strontium tantalum gallium silicate (P321); HSE06+D3; formation energy from the elements -2.85 eV atom⁻¹
chromium aluminium carbide MAX phase; optB88-vdW; formation energy from the elements -0.20 eV atom⁻¹
YMnO3 (P63cm); revPBE+D3; formation energy from the elements -2.65 eV atom⁻¹
Heusler alloy Ru₂TiGe; r2SCAN; formation energy from the elements -0.75 eV atom⁻¹
Mg₁₀Si₃O₁₄(OH)₄ (Pnn2); HSE06+D3; formation energy from the elements -2.67 eV atom⁻¹; vs measured: Mg10Si3O14(OH)4 (superhydrous B, Pnnm): formation enthalpy -9328 kJ/mol, or -2.762 eV/atom (298 K, drop-solution calorimetry)
2H-stannic sulfide (P3̄m1); RPBE (remark: it relaxed far from the starting structure); formation energy from the elements -0.34 eV atom⁻¹; vs measured: formation enthalpy -154 kJ/mol (298 K)
Th₇Rh₃ (P6₃mc); AM05; formation energy from the elements -0.53 eV atom⁻¹; vs measured: formation enthalpy -757.3 kJ/mol, or -0.7849 eV/atom (hexagonal, 298 K)
sodium lutetium sulfide (R3̄m); HSE06+D3; formation energy from the elements -2.12 eV atom⁻¹
cerussite (PbCO3) (Pnma); r2SCAN; formation energy from the elements -1.49 eV atom⁻¹; vs measured: formation enthalpy -167.2 kcal/mol (cerussite)
B20 osmium monosilicide; RPBE; formation energy from the elements -0.33 eV atom⁻¹; vs measured: formation enthalpy -65.2 kJ/mol (298 K)
ThCr2Si2-type BaPd₂As₂ (I4/mmm); revPBE+D3; formation energy from the elements -0.73 eV atom⁻¹
Bi6Cu3S10I (Pnma); r2SCAN0; formation energy from the elements -0.40 eV atom⁻¹
M-type hexaferrite SrM; r2SCAN; formation energy from the elements -1.78 eV atom⁻¹
OsTe2 (Pa-3); rev-vdW-DF2; formation energy from the elements -0.05 eV atom⁻¹
Ni₂TaAl (Fm3̄m); OFR2; formation energy from the elements -0.46 eV atom⁻¹
CsGeB₃O₇ (Pna2₁); B3LYP; formation energy from the elements -2.42 eV atom⁻¹
Ti2AlC MAX phase (P63/mmc); vdW-DF-cx; formation energy from the elements -0.77 eV atom⁻¹
MgIn2S4 (Imma); RPBE; formation energy from the elements -0.77 eV atom⁻¹
Sr2CdGe2OS6 (P-421m); BLYP; formation energy from the elements -1.27 eV atom⁻¹
alpha-sodium vanadium trioxide (C2/c); optB88-vdW; formation energy from the elements -2.53 eV atom⁻¹; vs measured: formation enthalpy -1145.8 kJ/mol (298 K)
phenacite-type trigermanium tetranitride; PET-OMATPES (a learned potential that was trained on r2SCAN), at its own relaxed structure and not DFT's; formation energy from the elements -0.15 eV atom⁻¹; vs measured: Ge3N4 (phase not stated): formation enthalpy -15.1 kcal/mol (298 K)
titanite (calcium titanosilicate) (C2/c); r2SCAN; formation energy from the elements -3.33 eV atom⁻¹; vs measured: CaTiSiO5 (sphene): formation enthalpy -2603.3 kJ/mol (298 K)
orthorhombic zinc monoarsenide; vdW-DF3-opt2; formation energy from the elements -0.13 eV atom⁻¹
zircon-type cerium(III) vanadate; RPBE; formation energy from the elements -2.87 eV atom⁻¹
beta-K2SO4-type dibarium silicate; RPBE; formation energy from the elements -2.81 eV atom⁻¹; vs measured: formation enthalpy -544.8 kcal/mol
zincblende cadmium monosulfide (F4̄3m); rVV10; formation energy from the elements -0.66 eV atom⁻¹; vs measured: formation enthalpy -148 kJ/mol, or -0.765 eV per atom (give or take 0.022, at 298 K, by oxide melt solution calorimetry)
copper aluminium ditelluride (I4̄2d); HSE06; formation energy from the elements -0.51 eV atom⁻¹
monoclinic GaTe (C2/m); PBE; formation energy from the elements -0.37 eV atom⁻¹; vs measured: formation enthalpy -78 kJ/mol (298 K, calorimetry)
K₂AgIn₃Se₆ (C2/c); BLYP; formation energy from the elements -0.81 eV atom⁻¹
lacunar spinel GaNb₄S₈; BEEF-vdW; formation energy from the elements -1.02 eV atom⁻¹
zirconium(III) chloride (P6₃/mcm); PET-OMATPES (a learned potential that was trained on r2SCAN), at its own relaxed structure and not DFT's; formation energy from the elements -2.05 eV atom⁻¹; vs measured: ZrCl3 (ZrI3 type): formation enthalpy -1.84 eV/atom
CuAl2-type iron digermanide; PBEsol; formation energy from the elements -0.15 eV atom⁻¹